compound, symmetry, system, method, remark, result, observed
rhombohedral BeHg₃S₂Te₂, R3m, -, PBEsol, -, volume 26.6 Å3/atom, -
monoclinic Al₉Fe₂, P2₁/c, -, r2SCAN-L, -, density of states N(E) averaged over approximately EF ± 0.4 eV 0.469 states/eV per atom, -
Sn4SSeTe2, Cmmm, -, PET-MAD-S 1.6 (machine-learned potential), -, volume 29.6 Å3/atom, -
tetragonal Ga₃Y, I4/mmm, -, HISS, -, density of states N(E) averaged over approximately EF ± 0.4 eV 0.377 states/eV per atom, -
monoclinic O₆Sb₂Sn, C2/c, -, r2SCAN, doubtful: two programs disagree under PBEsol, R at 589 nm 21.32 %; optical constant n at 589 nm 2.560; extinction coefficient k at 589 nm 0.584, -
orthorhombic Al₃Ge₃Ir₂Rh₄, Pmmm, -, HSE03+SOC, -, density of states N(E) averaged over approximately EF ± 0.4 eV 0.257 states/eV per atom, -
orthorhombic As₂K₃Na₆O₁₂Sb, I222, -, SevenNet-0 (machine-learned potential), -, incompressibility 36 GPa, -
BaSr2CaTe4, P2/m, -, MS-PBEl, -, hole effective mass (harmonic mean over directions) 0.403 mₑ, -
tetragonal Ag₃In, I4/mmm, -1.6% uniaxial strain along [001], BLYP, -, density of states N(E) averaged over approximately EF ± 0.2 eV 0.314 states/eV per atom; avg. Fermi velocity vF 12.08 10⁵ m/s; total energy per atom referenced to zero strain 0.486 meV/atom; uniaxial stress (tension positive) -0.360 GPa, -
AsInS2, R3m, -, LDA, doubtful: it relaxed to a cell whose proportions differ from the given one's by over 8%, C33 63.09 GPa; C44 20.54 GPa; Poisson's ratio (Hill) 0.272; polycrystalline P-wave velocity 3.810 km/s; transverse acoustic velocity vT in polycrystalline form 2.134 km/s; elastic Debye temperature θD 254.5 K, -
USbS, I4/mmm, -, LDA, -, computed band-gap energy 0.00 eV, -
hexagonal CCuNS, P6₃mc, -3% uniaxial strain along [11-20], HSE06, -, computed minimum direct band gap 3.553 eV; total energy per atom referenced to zero strain 1.746 meV/atom; uniaxial stress (tension positive) -0.994 GPa, "CCuNS (rhombohedral beta-CCuNS, R3m): smallest direct gap = 3.84 eV (film, UV-vis absorption)"